## rhombohedral CdTiO3
DFT (PBE) results
volume: 12.3 Å³ per atom
expt.: volume 11.85 Å³/atom (diffraction)

## chalcopyrite CuGaSe2 in No. 122, (001) plane strained biaxially by +0.8%
DFT-LDA results
lowest optical phonon at the zone centre (negative if imaginary): 67.92 cm⁻¹

## Hf4CN3 in No. 166, uniaxial strain ε = +1% along [0001]
DFT (PBEsol) results
lattice constant a: 3.191 Å
lattice constant c: 31.60 Å
density: 13.73 g/cm³
mean distance to the nearest neighbour: 2.253 Å
shortest distance from N to its first shell of neighbours: 2.251 Å
longest distance from N to its first shell of neighbours: 2.300 Å

## InGa2AsSb2 in No. 119
DFT (PBE) results
remark: doubtful: it includes the strain energy of another functional's geometry
formation energy: -0.13 eV per atom

## Ga6AlAs3Sb4 in R3m
DFT (r2SCAN) results
remark: doubtful: it includes the strain energy of another functional's geometry
formation energy: -0.29 eV per atom

## YSc5N6 in No. 164, (0001) plane strained biaxially by +1.2%
DFT (PBEsol) results
strain normal to the (0001) plane: -0.558 %

## GeSSe, ultrathin sheet, isotropic in-plane strain of +1%
PBE+D3(BJ) results
lowest optical phonon at the zone centre (negative if imaginary): 132.6 cm⁻¹

## MgAgAs-type TiPtGe, (001) biaxial strain, ε_∥ = +1.6%, ε_⊥ = 0
DFT (PBEsol) results
static dielectric constant: 25.0

## Re2S3Te in P3m1, on the lattice of W2S3Te
vdW-DF-C09 results
net magnetic moment: 0.00 μB per atom

## CoAuTe4 in No. 14, at the lattice parameters of CoCuTe4
DFT (PBEsol) results
density of states within about 0.4 eV of the Fermi level: 0.479 states/eV per atom

## Ti4TaCN4 in No. 44
DFT (r2SCAN) results
computed band gap: 0.00 eV

## AgSn in No. 221
r²SCAN+D3(BJ) results
remark: doubtful: it includes the strain energy of another functional's geometry
formation energy: 0.19 eV per atom

## Ba2MnNiO6 in No. 123, uniaxial strain ε = -1% along [110]
DFT (PBEsol) results
density of states within about 0.2 eV of the Fermi level: 0.968 states/eV per atom
spin polarisation near the Fermi level: 2.97 %
largest spin moment on one atom: 2.297 μB

## HfZrNi6 in No. 187
revPBE results
computed band gap: 0.00 eV

## MnFeGe in No. 194, (0001) plane strained biaxially by +0.5%
DFT (PBEsol) results
computed band gap: 0.00 eV

## Ta3Au in Pm-3n, on the lattice of V3Au
DFT (PBEsol) results
density of states within about 0.2 eV of the Fermi level: 0.961 states/eV per atom

## SnMoS4, ultrathin sheet
RPBE results
density of states within about 0.2 eV of the Fermi level: 0.377 states/eV per atom

## Au2Cu2InBi in No. 107
MACE-MPA-0 (machine-learned potential) results
formation energy: -0.05 eV per atom

## Si2CGe in No. 156
DFT (PBEsol) results
formation energy: 0.32 eV per atom

## cubic AlP, (111) biaxial strain, ε_∥ = +1.6%, ε_⊥ = 0
GW (G₀W₀@PBE) results
computed band gap: 2.31 eV
expt.: unstrained AlP (F-43m): band gap 2.45 eV (300 K, indirect absorption edge)

## AlGaB2As4 in P-42m
MACE-MPA-0 (machine-learned potential) results
bulk modulus: 79 GPa

## CdZnTe2 in No. 156
DFT-LDA results
lowest optical phonon at the zone centre (negative if imaginary): 33.50 cm⁻¹

## HfZrMoSe6, sheet
hybrid DFT (HSE06) results
remark: doubtful: this k-mesh is coarse for a metal
work function: 5.85 eV

## Sn2CGe in P-4m2
DFT (r2SCAN) results
bulk modulus: 80 GPa

## HfTiS4 in I-4m2
DFT (PBE) results
formation energy: -1.27 eV per atom

## Ba2TiSnO6 in P4/mmm
DFT (r2SCAN) results
formation energy: -2.98 eV per atom

## TaB2 in No. 194
SevenNet-0 (machine-learned potential) results
lowest optical phonon at the zone centre (negative if imaginary): 51.17 cm⁻¹

## Si3Ge2Sn in P3m1, +1% biaxial strain in the (0001) plane, other dimensions held
DFT-LDA results
remark: without LO-TO splitting
highest zone-center phonon frequency: 467 cm⁻¹

## AuAg2Sn in No. 187
DFT (r2SCAN) results
formation energy: 0.11 eV per atom

## MgZnF4 in No. 141
SevenNet-0 (machine-learned potential) results
lowest optical phonon at the zone centre (negative if imaginary): -158.2 cm⁻¹

## α-alane (AlH3)
DFT (PBE) results
remark: doubtful
volume: 8.6 Å³ per atom
expt.: AlH3 (Pnnm): volume 9.52 Å³/atom (293 K, diffraction)

## WMoO6 in No. 11
r²SCAN+rVV10 results
formation energy: -2.16 eV per atom